First-principles data

crystal & space group & system & measured & functional & κ$_L$,a [W/(m K)] & b-axis lattice thermal conductivity [W/(m K)] & κ$_L$,c [W/(m K)] \\
\hline
Nd3TaO7 & C2221 & at 600 K & - & r²SCAN & 1.4 & 1.6 & 2.5 \\
kyanite (Al$_2$SiO$_5$) & P$\bar{1}$, triclinic & at 300 K & thermal conductivity 14.16 W/(m K) (kyanite, 293 K), thermal conductivity 12.3 W/(m K) (polycrystal, 308 K, steady-state) & r²SCAN & 24 & 22 & 24 \\